HSE06 hybrid DFT gives lithium calcium manganese phosphide (LiCa2Mn2P3) [No. 63] a calculated VBM–CBM gap of 1.50 eV.
r2SCAN meta-GGA gives magnesium aluminum oxide (MgAl2O4) [No. 121] a calculated VBM–CBM gap of 4.61 eV.
r2SCAN meta-GGA predicts that PON [No. 1] has a calculated VBM–CBM gap of 4.08 eV.
HSE06 hybrid DFT predicts that cesium manganese iron oxide (Cs4MnFe3O8) [No. 1] has a calculated VBM–CBM gap of 2.85 eV.
r²SCANh gives vanadium molybdenum oxide (V2MoO6) [No. 136] a calculated VBM–CBM gap of 1.08 eV.
r2SCAN meta-GGA predicts that Pd2InF7 [C2/c] has a calculated VBM–CBM gap of 1.33 eV.
r2SCAN meta-GGA predicts that HgAu2In4Te8 [P-42m] has a calculated VBM–CBM gap of 1.16 eV.
r2SCAN meta-GGA predicts that TiMo2S4 [C2/m] has a calculated VBM–CBM gap of 0.00 eV.
HSE06 hybrid DFT gives cesium sodium osmium oxide (Cs2NaOsO6) [No. 42] a calculated VBM–CBM gap of 2.50 eV.
r2SCAN meta-GGA gives AgF2 [Immm] a calculated VBM–CBM gap of 1.02 eV. Experiment gives AgF2 (alpha-AgF2, Pbca) a band gap of 2.2 eV (ceramic, spectroscopic ellipsometry).
r2SCAN meta-GGA predicts that lanthanum yttrium iridium oxide (LaYIrO5) [No. 12] has a calculated VBM–CBM gap of 0.21 eV.
r2SCAN meta-GGA predicts that the Co-Ni compound CoNi8 [No. 63] has a calculated VBM–CBM gap of 0.00 eV.
r2SCAN meta-GGA gives Sn5C [R-3m] a calculated VBM–CBM gap of 0.00 eV.
r²SCAN+U predicts that BaTi2O4 [Pmmn] has a calculated VBM–CBM gap of 1.28 eV.
r²SCAN+rVV10 predicts that Mn2Sc2Se5 [R3m] has a calculated VBM–CBM gap of 0.71 eV.
r2SCAN meta-GGA gives the La-Cu-Au compound LaCu2Au4 [No. 62] a calculated VBM–CBM gap of 0.00 eV.
HSE06 hybrid DFT predicts that rhodium vanadium oxide (RhVO4) [No. 109] has a calculated VBM–CBM gap of 1.34 eV.
r2SCAN meta-GGA gives V2OS3 [No. 11] a calculated VBM–CBM gap of 0.15 eV.
r2SCAN meta-GGA predicts that zinc hafnium oxide (ZnHfO3) [No. 29] has a calculated VBM–CBM gap of 3.72 eV.
r²SCAN+U gives FeMoO4 [I41md] a calculated VBM–CBM gap of 1.24 eV.
r²SCAN+U gives bismuth iron chromium oxide (BiFe2CrO6) [No. 146] a calculated VBM–CBM gap of 1.95 eV.
r²SCAN+rVV10 predicts that tin molybdenum oxide (Sn3MoO6) [No. 4] has a calculated VBM–CBM gap of 1.13 eV.
HSE06 hybrid DFT predicts that As2TeSeS [No. 14] has a calculated VBM–CBM gap of 1.39 eV.
r2SCAN meta-GGA gives barium bismuth tin oxide (Ba3BiSnO4) [No. 12] a calculated VBM–CBM gap of 0.00 eV.